Simulation summary

PdPtSTe in R3m, No. 160, sheet, 1 monolayer
functional: rev-vdW-DF2
remark: doubtful
work function: 5.79 eV

α-PbO in P4/nmm, sheet, 3 layers
functional: HSE06@PBE
computed smallest direct gap: 3.020 eV
measured: bulk PbO (P4/nmm): smallest direct gap = 2.84 eV (300 K, optical absorption)